Computed values

| Compound | Space group | Case | Method | Remark | Result | measured |
|---|---|---|---|---|---|---|
| MnSiO3 | R-3 | - | r2SCAN | - | mean atomic volume 9.5 Å³/atom | MnSiO3 (P-1): volume 11.60 Å³/atom (diffraction) |
| SnMoSe4 | - | sheet, +2.4% uniaxial strain in its plane, at right angles to a shortest lattice vector, other dimensions held | PBE | - | mean density of states in a window of roughly ±0.2 eV centred on E_F 0.355 states/eV per atom; uniaxial membrane stress (negative in compression) 1.336 N/m | - |
| In4TeSeS2 | P3m1 | - | PET-OMat-S+D3(BJ) (machine-learned potential) | - | elastic stiffness c44 10.67 GPa; ν_H 0.277 | - |
| Fe₂AsI | - | 2D slab, ΔL/L_0 = +1% along the in-plane direction orthogonal to a shortest lattice vector, other dimensions clamped | PBE | - | mean density of states in a window of roughly ±0.2 eV centred on E_F 0.602 states/eV per atom; spin polarization P close to the Fermi level -11.03 %; maximum local spin moment 2.514 μ_B; E_strained − E_unstrained 0.359 meV per atom; uniaxial membrane stress (negative in compression) 0.455 N/m | - |
| Pb5SSe4 | Immm | +2.4% uniaxial strain along [001] | r2SCAN | - | longest center-to-vertex distance in the S coordination polyhedron 3.067 Å; mean transverse normal strain -0.740 % | - |
| hexagonal InS | P6̄m2 | - | LDA | - | mean atomic volume 25.0 Å³/atom | InS (Pnnm): volume 23.29 Å³/atom (diffraction) |
| trigonal WMoN₂ | P3m1 | biaxially strained by +1.5% in the (112̄0) plane | PBE | - | mean atomic volume 12.0 Å³/atom | - |
| trigonal ScInCS | P3m1 | - | vdW-DF-cx | - | E_form -0.40 eV per atom | - |
| Sc2InBN4 | P4/mmm | - | rSCAN | - | mean density of states in a window of roughly ±0.2 eV centred on E_F 0.110 states/eV per atom | - |
| rhombohedral Ti₃Mo₃Co₇ | R3m | +1.5% equibiaxial strain in (112̄0), other strain components zero | EAM (force field) | - | E_strained − E_unstrained 6.790 meV per atom; average in-plane stress (tensile positive) 5.129 GPa | - |
| hexagonal Na₂MnGe₃O₉ | P6₃/m | - | PBE+U | - | lattice parameter along the a axis 6.710 Å; c-axis length 10.35 Å | - |
| cubic TiTaRu₂ | Fm3̄m | P = 6 GPa | LDA+SOC | doubtful | mean density of states in a window of roughly ±0.2 eV centred on E_F 0.845 states/eV per atom | - |
| trigonal CaAgGaSb₂ | P3m1 | +1% equibiaxial strain in (101̄0), other strain components zero | SevenNet-0 (machine-learned potential) | - | E_strained − E_unstrained 1.310 meV per atom; average in-plane stress (tensile positive) 0.733 GPa | - |
| trigonal In₂B₅AlN₈ | P3m1 | biaxially strained by -1% in the (0001) plane | PBE | - | mean density of states in a window of roughly ±0.4 eV centred on E_F 0.073 states/eV per atom; E_strained − E_unstrained 2.764 meV per atom; average in-plane stress (tensile positive) -4.711 GPa | - |
| hexagonal LiBaBi | P6̄2m | - | SevenNet-0 (machine-learned potential) | - | elastic stiffness c44 13.22 GPa | - |
| orthorhombic ScVGaAs | Pmn2₁ | P = 16 GPa | PBEsol | doubtful | shortest As–neighbor distance in the first coordination shell 2.469 Å | - |
| tetragonal CdZnS₂ | P4̄m2 | biaxially strained by -3% in the (001) plane | PBE | without LO-TO splitting | top zone-centre optical mode 306 cm⁻¹ | - |
| hexagonal Li₂NCl | P6̄m2 | - | WC | - | mean density of states in a window of roughly ±0.2 eV centred on E_F 0.152 states/eV per atom | - |
| rhombohedral NaLiTaNbO₆ | R3 | uniaxial ε_[0001] = +3.6%, ε_⊥ = 0 | PBE | - | mean nearest-neighbor separation 1.972 Å; shortest O–neighbor distance in the first coordination shell 1.890 Å; longest center-to-vertex distance in the O coordination polyhedron 2.166 Å | - |
| orthorhombic Sn₃SiO₈ | Immm | - | revPBE | without LO-TO splitting | top zone-centre optical mode 747 cm⁻¹ | - |
| AlAs | - | biaxially strained by -3% in the (001) plane | PBE | - | E_strained − E_unstrained 15.15 meV per atom; average in-plane stress (tensile positive) -3.527 GPa | - |
| tetragonal ThSb₂ | P4/nmm | - | PBEsol | - | lowest ω_opt(Γ) (< 0 if imaginary) 48.13 cm⁻¹ | - |
| NiAs-type MnSb | P6₃/mmc | biaxially strained by -2% in the (0001) plane | PBE | - | out-of-plane strain ε_⊥ for the (0001) orientation 1.253 % | - |
| hexagonal LiInO₂ | P6₃/mmc | - | PBEsol | doubtful | hole effective mass m_h* harmonically averaged over directions 1.802 m0 | - |